DFT results

Formula, Space group, System, Theory, Remark, Result, experiment
AuBe, Pm-3m, -, PBEsol+SOC, -, V/N 12.5 Å3/atom, AuBe (P213): volume 12.71 Å³/atom (diffraction)
Fe3CoNi2, C2/m, under uniaxial strain of -1% in the [001] direction, PET-OMat-S (machine-learned potential), -, E_strain 0.676 meV per atom; axial stress under uniaxial loading (tensile positive) -2.032 GPa, -
ordered InP0.2As0.4Sb0.4, Imm2, ε_biax = +3% in the (001) plane, GGA-PBE, -, lattice constant a 4.605 Å; b 22.99 Å; c lattice constant 6.115 Å; ρ 5.122 g/cc; average nearest-neighbour interatomic distance 2.705 Å; minimum distance from Sb to its nearest neighbors 2.849 Å, -
MnCuCd2, P4/mmm, "under biaxial strain of +2.4% in the (001) plane, other dimensions fixed", GGA-PBE, doubtful, E_strain 8.868 meV per atom, -
BaSrZr2O6, P4/mmm, -, DFT-LDA, doubtful: it includes the strain energy of another functional's geometry, E_form -3.73 eV atom⁻¹, -
Ni6SbS2, I4mm, -, r²SCAN, doubtful: it includes the strain energy of another functional's geometry, E_form -0.24 eV atom⁻¹, -
WSSe, P-6m2, P-6m2 order with 5% unlike pairs, DFT-LDA, -, computed bandgap energy 0.50 eV, "WSSe (P3m1): optical gap 1.84 eV (film, 1 layer, photoluminescence band centre)"
TiMoS3Se, P3m1, -, PBE+D3(BJ), -, E_form -1.05 eV atom⁻¹, -
MnZnAsCl, Cm, -, PBE+D3(BJ), -, magnetic moment per atom 0.00 μB/atom, -
ZrSnTe4, -, freestanding sheet, GGA-PBE, -, "near-Fermi-level density of states (DOS, window half-width ≈ 0.2 eV) 0.314 states/eV per atom", -
ordered In0.25Ga0.75Se0.75S0.25, P3m1, ε_biax = -1% in the (0001) plane, PET-OMAD-S+D3(BJ) (machine-learned potential), -, V/N 22.9 Å3/atom, -
GeGa2Te4, R-3m, ε_biax = +2.4% in the (0001) plane, r²SCAN+rVV10, -, "near-Fermi-level density of states (DOS, window half-width ≈ 0.2 eV) 0.400 states/eV per atom", -
Na5YSe2S2, P2_1, -, GGA-PBE, doubtful: it includes the strain energy of another functional's geometry, E_form -1.29 eV atom⁻¹, -
Al6S7, P2_1/m, -, GGA-PBE, -, mean first-shell distance ⟨R⟩ for the S site 2.432 Å, -
PtCu3, C2/m, -0.75% biaxial strain in the (100) plane, PBEsol+SOC, -, "near-Fermi-level density of states (DOS, window half-width ≈ 0.2 eV) 0.397 states/eV per atom; average electron speed at the Fermi level 5.859 10⁵ m/s", -
Sc2LaAlO6, R3, -, r²SCAN, -, isotropic shear modulus μ (Hill approximation) 72.06 GPa; VRH Young's modulus 189.4 GPa; stiffness matrix element C11 299.3 GPa; stiffness matrix element C12 134.4 GPa; stiffness matrix element C13 103.7 GPa, -
RbSrLaTeO6, F-43m, "under biaxial strain of +1.6% in the (111) plane, other dimensions fixed", PET-OMAD-S (machine-learned potential), "doubtful: the cells may differ in a second way, such as a distortion that only some of them made, so their differences needn't come from the stated change", E_strain -8.192 meV per atom; mean in-plane normal stress in the tension-positive convention 1.838 GPa, -
Mn2Ir4HgGe, R-3m, -, SevenNet-l3i5 (machine-learned potential), without LO-TO splitting, maximum zone-center phonon frequency (no LO-TO splitting) 315 cm⁻¹, -
rock-salt indium arsenide, -, -, GGA-PBE, -, stiffness matrix element C44 15.39 GPa; Poisson's ratio (Voigt–Reuss–Hill average) 0.316; vL (polycrystal) 3.807 km s⁻¹; aggregate shear-wave velocity VS 1.973 km s⁻¹; Debye characteristic temperature from elastic data 228.7 K, "InAs (F-43m): Poisson's ratio 0.3, longitudinal speed of sound 4.2 km/s, transverse speed of sound 2.35 km/s; InAs (zincblende, F-43m): Debye temperature 251 K (calorimetric, low-temperature limit)"
B20 cobalt monogermanide, -, at 20 GPa, SevenNet-0 (machine-learned potential), -, V/N 11.5 Å3/atom, -
ordered Ga0.8Al0.2As0.6Sb0.4, Cm, ε_biax = -0.8% in the (001) plane, GGA-PBE, -, V/N 25.8 Å3/atom, -
sodium iron arsenide (NaFeAs), P4/nmm, ε_biax = -1% in the (001) plane, GGA-PBE, -, "near-Fermi-level density of states (DOS, window half-width ≈ 0.2 eV) 0.633 states/eV per atom; maximum local spin moment 1.758 μ_B; E_strain 1.120 meV per atom; mean in-plane normal stress in the tension-positive convention -0.959 GPa", "NaFeAs (P4/nmm): ordered moment 0.1 μB (for Fe, roughly, in the orthorhombic phase that forms on cooling)"
ordered W0.75Mo0.25, P2/m, ε_biax = -1.6% in the (100) plane, PET-OMAD-S (machine-learned potential), -, E_strain 11.29 meV per atom; mean in-plane normal stress in the tension-positive convention -7.293 GPa, -
tantalum phosphide (TaP), P-6m2, -, r²SCAN, -, "near-Fermi-level density of states (DOS, window half-width ≈ 0.2 eV) 0.144 states/eV per atom", -
ordered In0.5Al0.5P, P-4m2, under uniaxial strain of -1% in the [001] direction, GGA-PBEsol, -, softest optical mode frequency at q = 0 (negative if unstable) 95.90 cm⁻¹, -
AlBP2, R3m, -, MS2, -, computed direct band gap 2.044 eV, -
ordered Sn0.5Ge0.5TiO4, Pmmm, -, PBE+U, -, computed bandgap energy 1.74 eV, -
antimony selenoiodide (SbSeI), Pnma, under uniaxial strain of +1% in the [100] direction, PBEsol+D3(BJ), -, electron band mass 0.25 mₑ, -
PbSrHfSnO6, Pmmm, cell parameters taken from BaSrHfSnO6, GGA-PBE, -, computed direct band gap 3.220 eV, -
hafnium nitride (HfN), Fm-3m, cell parameters taken from NbN, GGA-PBEsol, without LO-TO splitting, maximum zone-center phonon frequency (no LO-TO splitting) 605 cm⁻¹, -
ZnSiBi2, P4/mmm, -, GGA-PBEsol, doubtful, average electron speed at the Fermi level 9.546 10⁵ m/s, -
Ge4Si3C, P3m1, -, SevenNet-l3i5 (machine-learned potential), -, E_form 0.32 eV atom⁻¹, -